First-principles data

Au, at p = 8 GPa / r2SCAN / volume: 16.8 Å³/atom [expt.: Au (Fm-3m) at ambient pressure: volume 16.88 Å³/atom (293 K, diffraction)]
InAlNSb in R3m / PBEsol / volume: 21.3 Å³/atom
face-centered tetragonal In / r2SCAN / volume: 26.3 Å³/atom [expt.: volume 26.14 Å³/atom (diffraction)]
InSb / SCAN / volume: 34.7 Å³/atom [expt.: volume 34.12 Å³/atom (diffraction)]
fcc ScH2 / PBE / volume: 9.0 Å³/atom [expt.: volume 9.12 Å³/atom (diffraction)]
MgCN2 in R-3m, No. 166 / LDA / volume: 10.6 Å³/atom
In2NP in R3m, No. 160 / PBE / volume: 20.9 Å³/atom
InP, (111)-plane biaxial strain: +0.75% / GFN1-xTB (tight binding) / volume: 26.9 Å³/atom [expt.: unstrained InP (F-43m): volume 25.27 Å³/atom (diffraction)]
SrAl2Si2 in P-3m1, No. 164 / LDA / volume: 21.6 Å³/atom
HfNiSi in F-43m, No. 216 / PET-OMat-S (machine-learned potential) / volume: 16.0 Å³/atom
TiSiC2 in P-4m2, No. 115 / PBEsol / volume: 11.6 Å³/atom
TaW2 in P-3m1, No. 164 / PET-OMat-S (machine-learned potential) / volume: 16.7 Å³/atom
rock-salt CsF in Fm-3m / PBE+D3(BJ) / volume: 28.2 Å³/atom [expt.: volume 27.11 Å³/atom (diffraction)]
Mg4PbGe in P4/mmm, No. 123 / PBEsol / volume: 23.9 Å³/atom
C in Fd-3m, No. 227, (001)-plane biaxial strain: -2% / AIREBO (force field) / volume: 5.4 Å³/atom [expt.: unstrained C (Fd-3m): volume 5.67 Å³/atom (293 K, diffraction)]
hexagonal ReB2 in P6_3/mmc, No. 194 / PET-OMAD-S (machine-learned potential) / volume: 9.0 Å³/atom [expt.: volume 9.08 Å³/atom (diffraction)]
Mo2Al3 in I4/mmm, No. 139 / PBE / volume: 15.6 Å³/atom
CuAl5 in P2/m, No. 10 / EAM (force field) / volume: 15.9 Å³/atom
rocksalt AgBr, at p = 8 GPa / GFN1-xTB (tight binding) / volume: 22.5 Å³/atom [expt.: AgBr (Fm-3m) at ambient pressure: volume 24.04 Å³/atom (diffraction)]
K2PtBr4 in P4/mmm, -2% biaxial strain in the (001) plane / PET-MAD-S 1.6 (machine-learned potential) / volume: 32.6 Å³/atom
Nb6SnSb in Pm-3, No. 200 / PBEsol / volume: 18.0 Å³/atom
zincblende AlP in F-43m, No. 216, -1% [001] uniaxial strain / GFN1-xTB (tight binding) / volume: 21.4 Å³/atom
hexagonal close-packed Li, +3% [0001] uniaxial strain / revPBE+D3(BJ) / volume: 17.6 Å³/atom [expt.: unstrained Li (P63/mmc): volume 21.34 Å³/atom (78 K, diffraction)]
SiC in Imm2, No. 44 / PET-MAD-S 1.6 (machine-learned potential) / volume: 11.2 Å³/atom [expt.: SiC (R3m): volume 10.36 Å³/atom (diffraction)]